{"compound": "RhFeBaP2", "space_group": "I-4m2", "system": "ε_[001] = +0.5%, uniaxial", "method": "DFT-HSE06", "density of states within about 0.2 eV of the Fermi energy [states/eV per atom]": 0.252, "total energy per atom referenced to zero strain [meV/atom]": 0.164, "uniaxial normal stress (compression negative) [GPa]": 0.544}
{"compound": "TaB", "space_group": "Cmcm", "system": "ε_[001] = +1.5%, uniaxial", "experiment": "unstrained TaB (Cmcm): volume 11.21 Å³/atom (diffraction)", "method": "optB88-vdW", "cell volume per atom [A^3/atom]": 11.4}
{"compound": "GaAlIn2As2Sb2", "space_group": "Pm", "method": "GW (G0W0 from r2SCAN)", "calculated electronic band gap [eV]": 0.61}
{"compound": "La6LuScO2", "space_group": "Fm-3m", "system": "+1% biaxial strain in the (001) plane, other dimensions held", "method": "DFT-r2SCAN", "density of states within about 0.2 eV of the Fermi energy [states/eV per atom]": 0.847, "total energy per atom referenced to zero strain [meV/atom]": 2.129, "average in-plane stress (tensile positive) [GPa]": 1.223}
{"compound": "BeK2O2", "space_group": "I4/mmm", "method": "BEEF-vdW", "C33 [GPa]": 78.66, "C44 [GPa]": 7.36, "VRH Poisson's ratio": 0.305, "longitudinal wave velocity of the polycrystalline aggregate [km/s]": 4.778, "v_t (polycrystal) [km/s]": 2.531, "Θ_D (elastic) [K]": 313.1}
{"compound": "Ag2La4O", "space_group": "I4/mmm", "method": "MACE-MPA-0 (machine-learned potential)", "heat of formation [eV per atom]": -0.94}
{"compound": "Ru4CuAl5", "space_group": "P4/mmm", "method": "DFT-PBEsol", "electron-phonon resistivity at 300 K [micro-ohm cm]": 11.9}
{"compound": "Cu2La6SiGeSe14", "space_group": "P3", "system": "-3.6% [1-100] uniaxial strain, lateral dimensions fixed", "method": "DFT-PBEsol", "remark": "without LO-TO splitting", "highest phonon wavenumber at q = 0 (without LO–TO splitting) [1/cm]": 428}
{"compound": "PbThRb2S4", "space_group": "P2/m", "method": "r2SCAN+SOC", "cell volume per atom [A^3/atom]": 30.3}
{"compound": "WTi4", "space_group": "I4/m", "method": "HSEsol", "density of states within about 0.2 eV of the Fermi energy [states/eV per atom]": 1.117}
{"compound": "Al4CdP4S", "space_group": "R3m", "method": "BEEF-vdW", "heat of formation [eV per atom]": -0.66}
{"compound": "SnCs2H6", "space_group": "Fm-3m", "method": "DFT-PBEsol", "calculated direct gap E_g,dir [eV]": 2.037}